Simulation summary

| Compound | Space group | Case | Theory | Result | experiment |
|---|---|---|---|---|---|
| NbMoS2Se2 | P3m1 | As substituting for Se (next to 3 Mo), 1 in 8 | PBE+D3(BJ) | length of lattice vector a 3.290 angstrom; cell length c 12.15 angstrom; mean dopant–neighbour distance over the 3 closest atoms 2.567 angstrom; relative change in mean atomic volume -0.595 % | - |
| Cd2Zn2S3Te | Pmm2 | - | PBE | length of lattice vector a 4.115 angstrom; unit-cell edge length b 4.165 angstrom; cell length c 11.77 angstrom; ρ_calc 4.768 g/cm³; mean NN distance 2.476 angstrom; average bond length from Te to its 4 closest atoms 2.714 angstrom | - |
| Cd3STe2 | I-4m2 | - | PBE | length of lattice vector a 4.541 angstrom; cell length c 19.04 angstrom; ρ_calc 5.282 g/cm³; mean NN distance 2.739 angstrom; minimum distance between any two atoms 2.634 angstrom | - |
| HgMgSeTe | R3m | indium incorporated on the mercury sublattice (InHg), x_In = 25% | PBEsol | length of lattice vector a 4.437 angstrom; cell length c 21.81 angstrom; mean dopant–neighbour distance over the 4 closest atoms 2.798 angstrom; relative change in mean atomic volume 1.697 % | - |
| DyLaCdZn | F-43m | - | LDA | length of lattice vector a 7.340 angstrom; ρ_calc 8.050 g/cm³; mean NN distance 3.178 angstrom; minimum distance between any two atoms 3.178 angstrom | - |
| TaNbAl6 | C2/m | - | PBEsol | length of lattice vector a 9.353 angstrom; unit-cell edge length b 3.827 angstrom; cell length c 7.653 angstrom | - |
| HfTi2VO8 | P2/m | - | PBEsol | length of lattice vector a 4.620 angstrom; unit-cell edge length b 3.001 angstrom; cell length c 9.254 angstrom; ρ_calc 5.865 g/cm³; mean NN distance 1.953 angstrom; angle between the a and c axes of the conventional cell 90.07 deg | - |
| Sn4SiGe3 | P3m1 | with +3% equibiaxial strain parallel to (0001) in the ordered crystal's frame | PBEsol | length of lattice vector a 4.414 angstrom; cell length c 13.95 angstrom | - |
| Hf2TiCN2 | P3m1 | chlorine incorporated on the carbon sublattice (ClC), 1/4 substitution | r2SCAN | length of lattice vector a 3.212 angstrom; cell length c 7.778 angstrom; mean dopant–neighbour distance over the 6 closest atoms 2.457 angstrom; relative change in mean atomic volume 3.479 % | - |
| CaCl2-type CaBr2 | - | - | PBEsol | length of lattice vector a 6.506 angstrom; unit-cell edge length b 6.850 angstrom; cell length c 4.302 angstrom; ρ_calc 3.462 g/cm³; mean NN distance 2.870 angstrom; average bond length from Br to its 3 closest atoms 2.877 angstrom | a = 6.584, b = 6.871, c = 4.342 Å (diffraction, on the paper's own axes), density 3.35 g/cm³ (298 K) |
| Zr2CN | P-3m1 | - | PBE | length of lattice vector a 3.236 angstrom; cell length c 5.563 angstrom; ρ_calc 6.861 g/cm³; mean NN distance 2.323 angstrom; minimum distance between any two atoms 2.317 angstrom | - |
| Al3AsSb2 | P3m1 | germanium incorporated on the antimony sublattice (GeSb) (site 2 of 2), x_Ge = 25% | PBEsol | length of lattice vector a 4.174 angstrom; cell length c 10.38 angstrom; mean dopant–neighbour distance over the 4 closest atoms 2.521 angstrom; relative change in mean atomic volume -3.296 % | - |
| GeSiO4 | I41md | - | PBEsol | length of lattice vector a 6.117 angstrom; cell length c 5.591 angstrom; ρ_calc 5.230 g/cm³; mean NN distance 1.796 angstrom; minimum distance between any two atoms 1.773 angstrom | - |
| SrAl2Si2 | P-3m1 | - | PBEsol | length of lattice vector a 4.178 angstrom; cell length c 7.329 angstrom | a = 4.19, c = 7.429 Å (trigonal CaAl2Si2-type, powder XRD) |
| SnGeSe2 | P21/m | - | rev-vdW-DF2 | length of lattice vector a 4.423 angstrom; unit-cell edge length b 4.050 angstrom; cell length c 11.43 angstrom; ρ_calc 5.667 g/cm³; mean NN distance 2.652 angstrom; angle between the a and c axes of the conventional cell 90.73 deg | - |
| rutile TiO2 | - | hafnium incorporated on the titanium sublattice (HfTi), 1/8 substitution | PBE | length of lattice vector a 4.686 angstrom; cell length c 3.007 angstrom; mean dopant–neighbour distance over the 6 closest atoms 2.072 angstrom; relative change in mean atomic volume 3.038 % | - |